Sr2Au3ZnAl4 (P-4m2) by r2SCAN → interband contribution to ε_2 at 3 eV 6.5, interband contribution to ε_2 at 5 eV 5.7
Na3LiPu2Se6 (C2/m) by r2SCAN+rVV10 → average QTAIM atomic volume of Na 9.5 Å³, average QTAIM atomic volume of Li 4.2 Å³, average QTAIM atomic volume of Pu 19.8 Å³, average QTAIM atomic volume of Se 37.6 Å³
Rh6In2Sn3B2 (P-62m), 119Sn Mössbauer effect by r2SCAN → Sn Mössbauer isomer shift with respect to CaSnO3 or SnO2 1.72 mm/s, quadrupolar splitting for Sn 1.45 mm/s, Sn-site V_zz -15.8 ×10²¹ V/m², tin electric field gradient (EFG) asymmetry parameter 0.83
Sc2RhGe3 (Cm) by r2SCAN → unscreened plasma energy of the conduction electrons 3.28 eV, minimum principal-axis bare plasma energy ħω_p,min 2.84 eV, lowest plasmon frequency 17.07 eV, fraction of incident sunlight absorbed by an opaque specimen 41 %, daylight transmittance of a 10 nm film 20 %, bandwidth of hyperbolic dispersion 0.00 eV
Co2RuIr (I-4m2) by r2SCAN → partial DOS of Co 3d states at E_F per eV and Co atom 1.13, partial DOS of Ru 4d states at E_F per eV and Ru atom 1.21, partial DOS of Ir 5d states at E_F per eV and Ir atom 0.85
C12H12Br2CuN2 (C2/c) by r2SCAN+rVV10 → N-site V_zz -5.61 ×10²¹ V/m², nitrogen electric field gradient (EFG) asymmetry parameter 0.02, N quadrupolar coupling constant C_Q (absolute value) 2.77 MHz, highest pure quadrupole resonance frequency of nitrogen 2.09 MHz, Cu-site V_zz -10.2 ×10²¹ V/m², copper electric field gradient (EFG) asymmetry parameter 0.05
C6H5F (P43212) by r2SCAN with spin–orbit coupling → energy separation of the spin-split valence bands 0.00 meV, spin-orbit-induced spin splitting in the conduction band 0.00 meV
La6AlSi2 (Immm) by r2SCAN → interband contribution to ε_2 at 3 eV 11, interband contribution to ε_2 at 5 eV 6.1
Na6PtF12 (P-1) by r2SCAN → average QTAIM atomic volume of Na 8.3 Å³, average QTAIM atomic volume of Pt 12.6 Å³, average QTAIM atomic volume of F 16.0 Å³
Pt (P63/mmc) by r2SCAN → occupation n_5d per Pt atom 8.9, Pt 5d-band center vs. E_F (occupied states) -3.40 eV
Rb2BeGeSe4 (Fddd) by r2SCAN+rVV10 → electron band mass 1.80 m_0
Sc3Pt2Sn3 (P-62m) by r2SCAN → interband contribution to ε_2 at 0.5 eV 51, interband contribution to ε_2 at 0.75 eV 77, interband contribution to ε_2 at 1 eV 46, interband contribution to ε_2 at 1.25 eV 28, interband contribution to ε_2 at 1.5 eV 23, interband contribution to ε_2 at 2 eV 22
Y3Pd7Si4 (C2/m) by r2SCAN → occupation n_4d per Y atom 2.1, Y 4d-band center vs. E_F (occupied states) -2.82 eV, occupation n_4d per Pd atom 9.2, Pd 4d-band center vs. E_F (occupied states) -3.71 eV, occupation n_3p per Si atom 2.9, Si 3p-band center vs. E_F (occupied states) -3.47 eV
RbGaCl4 (Pnma) by r2SCAN+rVV10 → effective mass of holes in the b direction 2.0 m_0, c-axis hole effective mass 30 m_0, hole effective mass along [100] 42 m_0
Pd2InTe (P2_1/c) by r2SCAN → partial DOS of Pd 4d states at E_F per eV and Pd atom 0.19, partial DOS of In 5s states at E_F per eV and In atom 0.082, partial DOS of In 5p states at E_F per eV and In atom 0.20, partial DOS of Te 5s states at E_F per eV and Te atom 0.025, partial DOS of Te 5p states at E_F per eV and Te atom 0.37
Hf4PdAl (I422) by r2SCAN → mean atoms-in-molecules (AIM) charge on Hf 0.72 e, mean atoms-in-molecules (AIM) charge on Pd -2.21 e, mean atoms-in-molecules (AIM) charge on Al -0.66 e
Ca2Au3Zn4Al (P-4m2) by r2SCAN → C11 82.2 GPa, C12 65.1 GPa, C13 75.7 GPa, C33 125 GPa, C44 25.1 GPa, C66 24.4 GPa
AgCuHgI4 (P222) by HSE06 → calculated bandgap energy 1.68 eV
BeAl2O4 (Pnma) by GW (G0W0@r2SCAN) → calculated minimum direct energy gap 9.98 eV, Z factor at the valence band edge 0.83, Z_CBM 0.87 [measured: band gap 9.0 eV (single crystal, 300 K, estimate from VUV reflection and luminescence excitation spectra)]
Au2In2Ga (P2_1/m) by r2SCAN → unscreened plasma energy of the conduction electrons 6.51 eV, minimum principal-axis bare plasma energy ħω_p,min 5.28 eV, lowest plasmon frequency 10.15 eV, negative of the ratio of the real to the imaginary part of the permittivity at 633 nm 0.70, fraction of incident sunlight absorbed by an opaque specimen 24 %, daylight transmittance of a 10 nm film 19 %
Li2TcO4 (I-42d) by HSE06 → calculated minimum direct energy gap 1.60 eV
V5MoSi2 (P-4m2) by r2SCAN → E_form -0.51 eV per atom
Mg30ZnSnO32 (P4/mmm) by r2SCAN → Zn-site V_zz -8.42 ×10²¹ V/m², zinc electric field gradient (EFG) asymmetry parameter 0.00, Zn quadrupolar coupling constant C_Q (absolute value) 24.8 MHz, highest pure quadrupole resonance frequency of zinc 7.45 MHz, Sn-site V_zz 1.04 ×10²¹ V/m², tin electric field gradient (EFG) asymmetry parameter 0.00
CsTl2NbS4 (I-42m) by r2SCAN+rVV10 → in-plane (ab) hole effective mass 0.60 m_0, c-axis hole effective mass 2.0 m_0
BaZrF6 (Cmme) by r2SCAN → m_e* (DOS) 10 m_0, effective density of states in the conduction band at 300 K 8.4e+20 cm^-3, energy separation between the two lowest conduction bands 0.03 eV, hole eff. mass 3.4 m_0, density-of-states mass m_d* for holes 5.9 m_0, valence-band effective DOS at 300 K 3.6e+20 cm^-3
NbRhPt2 (P4/mmm) by r2SCAN → Re(ε) at 633 nm 14, imaginary part of the relative permittivity at 633 nm 43
Y3Ni5Si (Imma) by r2SCAN → reflectivity (450 nm) 48 %, reflectivity (550 nm) 52 %, reflectivity (633 nm) 56 %, reflectivity (650 nm) 56 %
Al3Ge (Pm-3m) by r2SCAN → Re(ε) at 633 nm -65, imaginary part of the relative permittivity at 633 nm 23
Ba2Ag2Ga (C2/m) by r2SCAN → C44 10.1 GPa, C55 11.4 GPa, C66 9.0 GPa, C15 -1.1 GPa, C25 -3.3 GPa, C35 -5.3 GPa
Sr2PtBr (P2_1/m) by r2SCAN+rVV10 → closest Pt–Pt contact distance 2.89 angstrom, closest Sr–Pt contact distance 3.04 angstrom, closest Sr–Br contact distance 3.30 angstrom
Cs3Tl2NpCl9 (P-3m1) by HSE06 → calculated minimum direct energy gap 1.69 eV
YNiRuGa2 (I-4m2) by r2SCAN → Ga quadrupolar coupling constant C_Q (absolute value) 20.7 MHz, highest pure quadrupole resonance frequency of gallium 10.7 MHz